Computed values

According to DFT (r2SCAN), hexagonal VLiB<sub>4</sub> (P6/mmm) has a volume of 8 Å³ per atom.
At the r2SCANh level, rhombohedral AlSi<sub>4</sub>C<sub>4</sub>N (R3m) shows a volume of 10 Å³ per atom.
At the DFT (r2SCAN) level, orthorhombic Pt<sub>5</sub>Zr<sub>2</sub>Sc<sub>2</sub>U (Cmcm) shows a volume of 20 Å³ per atom.
According to DFT (r2SCAN), orthorhombic MnCu<sub>3</sub>Te<sub>2</sub>S<sub>2</sub> (Cmm2) has a volume of 22 Å³ per atom.
According to DFT (r2SCAN), monoclinic Ni<sub>2</sub>LuB<sub>2</sub> (C2/c) has a volume of 12 Å³ per atom.
According to r2SCAN+U, rhombohedral MnCoBi<sub>2</sub>O<sub>6</sub> (R3) has a volume of 12 Å³ per atom.
At the DFT (r2SCAN) level, tetragonal Sn<sub>2</sub>PdRu<sub>3</sub>Mg<sub>2</sub> (P-4m2) shows a volume of 16 Å³ per atom.
At the hybrid DFT (HSE06) level, K2AgF6 (C2/m) shows a volume of 16 Å³ per atom.
At the DFT (r2SCAN) level, monoclinic VTi<sub>2</sub>CrO<sub>8</sub> (C2) shows a volume of 11 Å³ per atom.
According to DFT (r2SCAN), PbMg(TeO3)2 (P3m1) has a volume of 19 Å³ per atom.
According to DFT (r2SCAN), YHf2SbO8 (P1) has a volume of 12 Å³ per atom.
According to DFT (r2SCAN), TiFeAs (F-43m) has a volume of 15 Å³ per atom.
According to r2SCAN+rVV10, Mn3Te2Se4 (P3m1) has a volume of 23 Å³ per atom.
According to DFT (r2SCAN), KCuTi2Se4 (R-3m) has a volume of 21 Å³ per atom.
When VCl3 (R-3) is measured, the volume is 22.62 Å³/atom (diffraction). According to r2SCAN+rVV10, orthorhombic VCl<sub>3</sub> (Pmmn) has a volume of 23 Å³ per atom.
According to DFT (r2SCAN), orthorhombic Cu<sub>2</sub>KAs<sub>4</sub> (Fddd) has a volume of 22 Å³ per atom.